DFT results

Calculations on a Cs-on-Rb substitution in Rb2PdH6 in Fm-3m, cubic (1 in 8) with r2SCAN yield a lattice parameter a of 8.593 Å, an average bond length at the dopant site (12 nearest neighbors) of 3.146 Å and a change in average atomic volume of 2.372 %.
With r2SCAN, we obtain for PdAgF4 in P2_1/c, monoclinic an E_f of -1.40 eV/atom.
With vdW-DF-cx, we obtain for a Hg-on-Cd substitution in chalcopyrite CdSiAs2 in I-42d, tetragonal (1 in 10) a calculated largest gap near EF of 0.490 eV and a calculated gap between the highest occupied and lowest unoccupied levels of 0.490 eV. When undoped CdSiAs2 (I-42d) is measured, the band gap is 1.55 eV.
With WC, we obtain for a Mn-on-Fe substitution (site 3 of 3) in Fe6CoPt in P4/mmm, tetragonal (16.7% Mn) a density of states N(E) averaged over approximately EF ± 0.4 eV of 0.934 states/eV per atom, a spin polarization P close to the Fermi level of -8.21 %, a M_tot per cell of 18.03 μ_B and a highest spin magnetic moment among all atomic sites of 2.688 μ_B.
With PET-OMat-S (machine-learned potential), we obtain for Cd substituting for Sn (4-fold site) in Ba2Pd4Sn3Bi in P-4m2 (1 in 9) a substitution energy E_sub of 0.42 eV.
With PET-OMat-S (machine-learned potential), we obtain for the (10-10) face of TiNi2 in P6_3/mmc, hexagonal (8.1 Å film) a γ_surf of 2.17 J/m2.
Calculations on the (110) face of Zr2ZnIn in Pmmm, orthorhombic (5.0 Å film) with PBEsol yield a density of states N(E) averaged over approximately EF ± 0.2 eV of 1.229 states/eV per atom.
Calculations on a vanadium-on-W substitution (next to 2 S and 4 Se) in W3ReSSe7 in P1, triclinic (1 in 6) with r²SCAN+D3(BJ) yield a lattice parameter a of 3.296 Å, a b of 5.677 Å, a lattice parameter c of 13.09 Å, an average bond length at the dopant site (6 nearest neighbors) of 2.447 Å and a change in average atomic volume of -1.967 %.
Calculations on Mo3S3SeTe2 in Cm, monoclinic with rVV10 yield a conduction-band effective mass of 0.77 mₑ.
Calculations on Ga7CuTe9 in P1 (middle pair) with HSE06 (remark: doubtful: it includes the strain energy of another functional's geometry) yield an energy of the pair relative to the two isolated defects of -3.085 eV.
Calculations on a Zn-on-Pt substitution in Pt3Cu4 in R3, rhombohedral (8.33% Zn) with r2SCAN yield a lattice parameter a of 7.003 Å, a lattice parameter c of 6.533 Å, an average bond length at the dopant site (12 nearest neighbors) of 2.643 Å and a change in average atomic volume of -0.743 %.
With LDA, we obtain for a free-standing 2D crystal of VOF3 in P2_1/c, monoclinic (1 layer) an IP of 9.93 eV.
With HSE06+D3(BJ), we obtain for HfPt2Se3Te3 in Cm, monoclinic a calculated largest gap near EF of 0.314 eV and a calculated gap between the highest occupied and lowest unoccupied levels of 0.314 eV.
With HSE06, we obtain for Ag2HgSnSTe3 in Cm, monoclinic a calculated energy gap of 0.45 eV.
With r2SCAN, we obtain for Ga2AlP3 in I-4m2, tetragonal an ε∞ (isotropic average) of 8.662 and an orientationally averaged refractive index in the long-wavelength limit of 2.943.
Calculations on the (110) face of Hf2Au3Cu in P4mm, tetragonal (9.8 Å film) with HISS (remark: doubtful: it includes the strain energy of another functional's geometry) yield a γ_surf of 1.27 J/m2.
With r²SCAN+SOC, we obtain for HfTiSi in P-62m, hexagonal a mean atomic volume of 17.1 Å³/atom.
Calculations on a P-on-S substitution (site 2 of 3) in ordered GeS1.5Se0.5 in Cm, monoclinic (16.7% P) with HSE06+D3(BJ) yield a calculated largest gap near EF of 1.397 eV, a calculated gap between the highest occupied and lowest unoccupied levels of 1.397 eV, a M_tot per cell of 1 μ_B and a highest spin magnetic moment among all atomic sites of 0.339 μ_B.
Calculations on Rb2PdBrCl2I in Amm2, orthorhombic with PBEsol yield a polycrystalline shear wave velocity of 1.331 km/s and an elastic-constant Debye temperature TD of 135.1 K.
Calculations on a neutral O monovacancy (site 1 of 2) in LiGaMn2O6 in R3, rhombohedral (40-atom cell, from the pure elements) with r²SCAN+rVV10 (remark: doubtful: it includes the strain energy of another functional's geometry) yield an E_form of 3.99 eV.
Calculations on the (010) face of Cr2NiB2 in Immm, orthorhombic (10.8 Å film) with PBEsol yield a density of states N(E) averaged over approximately EF ± 0.2 eV of 0.657 states/eV per atom.
With PET-OMat-S (machine-learned potential), we obtain for Mo3Si4C7 in R3m, rhombohedral a bulk modulus K of 206 GPa.
With r2SCAN, we obtain for the (010) face of RhNbO4 in P2/c, monoclinic (5.7 Å film) a calculated direct band gap of 1.352 eV.
Calculations on a neutral Sc antisite on the Y site (site 3 of 3) in Y6ScAlN8 in R-3m, rhombohedral (48-atom cell) with HSE06 yield a calculated largest gap near EF of 1.181 eV and a calculated gap between the highest occupied and lowest unoccupied levels of 1.181 eV.